DFT results

- LaIrRhAs2 (P4/nmm), (100) surface, 4.3 Å film: DFT-HSE06 (remark: doubtful: it includes the strain energy of another functional's geometry) surface energy 0.99 J/m²
- ordered In0.75Ga0.25P (I-42m), (1 0 0) slab, 8.7-Å-thick slab: DFT-HSE06 calculated smallest direct gap 1.631 eV [measured: In0.75Ga0.25P (P63mc): band gap = 1.6 eV (nanostructure, 10 K, photoluminescence assigned to band-to-band emission)]
- SrRh2Sn2 (I4/mmm), (1 0 0) slab, 6.6-Å-thick slab: DFT-HSE06 work function 3.73 eV
- ZrNb2CrC4 (R3m), (11-20) slab, 7.9-Å-thick slab: DFT-PBEsol net moment 0.00 μB per atom
- Cs2WBr6 (Fm-3m), (1 1 1) slab, 12.2-Å-thick slab: BEEF-vdW density of states within about 0.2 eV of the Fermi level 1.496 states/eV per atom
- Rb2LiGaF6 (R-3m), Cd(Ga) (site 2 of 2), site fraction 1/4: HISS calculated widest gap near the Fermi level 7.762 eV, calculated gap between filled and empty levels 0.000 eV, net spin moment of the cell 1 μB, largest spin moment on one atom 0.208 μB
- BaLa2Se3 (P-3m1), neutral Ba(La), 24-atom host supercell, chemical potentials taken from the elemental phases: SG4 defect formation energy 0.32 eV
- V6IrGa (Pm-3): DFT-HSE06 density of states within about 0.4 eV of the Fermi level 0.632 states/eV per atom